Simulation summary

tetradymite (Bi2Te2S) (space group R-3m)
functional: r2SCAN+D3(BJ)
volume: 31.8 Å³ per atom
measured: volume = 32.29 Å³/atom (diffraction)